According to r²SCAN+rVV10, monoclinic W₄S₄Se₃Te [#6] has a mean atomic volume of 20.1 Å³/atom.
At the PBEsol level, tetragonal La₂S₂Te [#139] (at 6 GPa) shows a direction-averaged hole mass mh (harmonic mean) of 0.303 m_e.
At the PBEsol level, monoclinic Cu₂PbO₂ [#15] shows a theoretical energy band gap of 0.47 eV. Experiment gives it a band gap of 1.7 eV (powder, optical measurement).
At the PBE+D3 level, monoclinic Bi₄O₃S₃ [#5] shows a theoretical direct band gap of 1.196 eV.
According to PBE, a two-dimensional structure of TaMoS₄ (on the lattice of TaMoSe4) has a workfunction of 6.05 eV.
According to PBE, Ti4GeSi7 [C2] (+1.2% uniaxial strain along [001]) has a theoretical energy band gap of 0.00 eV.
At the PBE level, hexagonal LaVGe₃ [#194] shows a formation energy per atom of -0.57 eV atom⁻¹.
According to PBE, tetragonal YScGaN₃ [#107] has a formation energy per atom of -1.09 eV atom⁻¹.
At the MACE-MPA-0+D3(BJ) (machine-learned potential) level, rhombohedral PbSnI₆ [#146] shows a mean atomic volume of 41.5 Å³/atom.
At the PBEsol level, Mn2Co5Ni [P4/mmm] (remark: doubtful) shows a mean atomic volume of 10.1 Å³/atom.
At the PET-OMat-S (machine-learned potential) level, Sc2BiFeO6 [Cm] shows a softest optical mode frequency at q = 0 (negative if unstable) of 67.85 cm^-1.
At the PBE level, tetragonal Pb₂ZrTiO₆ [#123] shows an a-axis lattice constant of 5.746 Å, a lattice parameter c of 4.105 Å, a density of 7.956 g/cm³ and an average distance from each atom to its closest neighbor of 2.173 Å.
According to r2SCAN, Pd3CuSn4 [P-3m1] has a mean atomic volume of 19.7 Å³/atom.
According to PBE, tetragonal Ti₄NiBi₂ [#140] has an a-axis lattice constant of 10.67 Å and a lattice parameter c of 4.801 Å. Measurements on it find a = 10.554 Å (X-ray diffraction).
According to rSCAN, W [Im-3m] has a density of states within about 0.2 eV of the Fermi energy of 0.447 states/eV per atom and an average Fermi velocity of 8.508 10⁵ m/s.
At the GFN1-xTB (tight binding) level, SnSi11 [P-4m2] (+1% biaxial strain in the (001) plane) (remark: without LO-TO splitting) shows a maximum zone-center phonon frequency (no LO-TO splitting) of 451 cm^-1.
According to r2SCAN, a two-dimensional structure of PtS₂ has an electron affinity χ of 4.62 eV.
At the MS2 level, TaSiGe [F222] (remark: doubtful: it includes the strain energy of another functional's geometry) shows a formation energy per atom of -0.27 eV atom⁻¹.
At the SevenNet-0 (machine-learned potential) level, CaCdS2O8 [Amm2] (+2.4% uniaxial strain along [100], other dimensions held) shows an energy relative to the unstrained structure of 2.875 meV per atom and a uniaxial stress (tension positive) of 2.776 GPa.
At the r2SCAN level, Pb2TiRuO6 [I4/m] shows a mean atomic volume of 12.2 Å³/atom.
At the r2SCAN level, TiW4Ru5 [P4/mmm] (+0.8% biaxial strain in the (001) plane) shows an out-of-plane strain normal to (001) of -0.805 %.
According to PET-OMat-S (machine-learned potential), monoclinic Pt₅Ni₃Ge₂Si₆ [#6] (remark: without LO-TO splitting) has a maximum zone-center phonon frequency (no LO-TO splitting) of 426 cm^-1.
At the PBE+U level, monoclinic Bi₃MnNbO₉ [#4] shows a maximum local spin moment of 3.080 μB.
At the LDA level, SnO2 [P3221] shows a formation energy per atom of -1.62 eV atom⁻¹. When SnO2 (tetragonal, P42/mnm) is measured, the formation enthalpy is -2.006 eV/atom (298 K).